Calculated properties

formula; symmetry; case; theory; result; experiment
tetragonal ScCdAg2; P4mm; -; HSE; theoretical band gap 0.00 eV; -
1T-tantalum disulphide; P-3m1; +2.4% (0001) biaxial strain; HSE06+D3(BJ); volume 18.7 Å³ per atom; unstrained TaS2 (Fmm2): volume 35.06 Å³/atom (diffraction)